DFT results

orthorhombic VTiSi₂ (space group #71), +3% strain applied along the [001] axis by MACE-MPA-0 (machine-learned potential) → V/N 13.7 A^3/atom
tetragonal CuSr₂O₂Br₂ (space group #139), +1.5% strain applied along the [001] axis by r2SCAN+D3(BJ) → V/N 19.7 A^3/atom; vs expt.: unstrained CuSr2O2Br2 (I4/mmm): volume = 19.50 Å³/atom (diffraction)
NbMo (space group Cmmm), -2% biaxial strain in the (001) plane by SCAN → V/N 16.2 A^3/atom
monoclinic GaInS₃ (space group #12), (001)-plane biaxial strain: -0.5% by DFT (PBEsol) → V/N 21.4 A^3/atom
hexagonal NbGaSe₂Te₂ (space group #187) by r2SCAN+D3(BJ) → V/N 24.0 A^3/atom
monoclinic Al₄CdZnSe₈ (space group #5) by DFT (PBEsol) → V/N 24.4 A^3/atom
trigonal ordered In₀.₅Ga₀.₅As (space group #156) by DFT (PBE) → V/N 26.7 A^3/atom
tetragonal PbAu₂GeSe₄ (space group #82) by DFT (PBEsol) → V/N 27.6 A^3/atom